compound & space group & method & remark & result & observed \\
\hline
tetragonal GdVO₄ (gadolinium vanadate) & I4₁/amd, no. 141 & DFT (r2SCAN) & - & largest atom-resolved magnetic moment 6.88 μ_B; Js 0.00 T; min(E_non-FM) − EFM -1 meV per magnetic atom & - \\
trigonal Sc₉Al₃O₂ & P3̄m1, no. 164 & DFT (r2SCAN) & - & largest atom-resolved magnetic moment 0.24 μ_B; Js 0.17 T; magnitude of the spin polarization at the Fermi level 13 %; min(E_non-FM) − EFM 6 meV per magnetic atom & - \\
monoclinic Sc₄ZrO & C2/c, no. 15 & DFT (r2SCAN) & the magnetic order is undecided & largest atom-resolved magnetic moment 0.15 μ_B; Js 0.00 T; magnitude of the spin polarization at the Fermi level 0.00 %; min(E_non-FM) − EFM -4 meV per magnetic atom & - \\
NaNiSbO4 & P2/c & DFT (r2SCAN) & - & largest atom-resolved magnetic moment 1.62 μ_B; Js 0.00 T; min(E_non-FM) − EFM -4 meV per magnetic atom & - \\
tetragonal NiSb₂O₆ (nickel antimonate) & P4₂/mnm, no. 136 & DFT (r2SCAN) & - & largest atom-resolved magnetic moment 1.66 μ_B; Js 0.00 T; min(E_non-FM) − EFM -9 meV per magnetic atom & ordered moment = 1.6 μB (for Ni, 1.5 K, neutron powder diffraction) \\
hexagonal Tm₁₀In₃Bi₃ & P6̄2m, no. 189 & DFT (r2SCAN) & 4f moments left out; the magnetic order is undecided & largest atom-resolved magnetic moment 0.07 μ_B; Js 0.02 T; magnitude of the spin polarization at the Fermi level 14 %; min(E_non-FM) − EFM 2 meV per magnetic atom & - \\
tetragonal YMnSi & P4/nmm, no. 129 & DFT (r2SCAN) & - & largest atom-resolved magnetic moment 3.59 μ_B; Js 0.00 T; magnitude of the spin polarization at the Fermi level 0.00 %; min(E_non-FM) − EFM -164 meV per magnetic atom & - \\
hexagonal Y₇Rh₃ & P6₃mc, no. 186 & DFT (r2SCAN) & - & largest atom-resolved magnetic moment 0.07 μ_B; Js 0.01 T; magnitude of the spin polarization at the Fermi level 8 % & - \\